{"formula": "dichromium pentafluoride", "sg": "C2/c, No. 15", "measured": "Curie-Weiss temperature -95 K (from the magnetic susceptibility)", "xc": "r2SCAN+U fit to orders", "Curie-Weiss temperature by the fit to orders [K]": -12}
{"formula": "Ca₂CoAlO₅", "sg": "C2, No. 5", "xc": "r2SCAN", "density [g/cm³]": 3.94, "energy above competing phases [meV/atom]": 47, "cohesive energy [eV/atom]": 5.69}
{"formula": "Ti3Nb5", "sg": "Im-3m", "xc": "PBE", "volume [Å³ per atom]": 18}
{"formula": "beta-manganese(IV) oxide", "sg": "P4₂/mnm, No. 136", "measured": "band gap 0.26 eV (powder)", "xc": "r2SCAN+U+rVV10", "computed least direct gap [eV]": 0.75}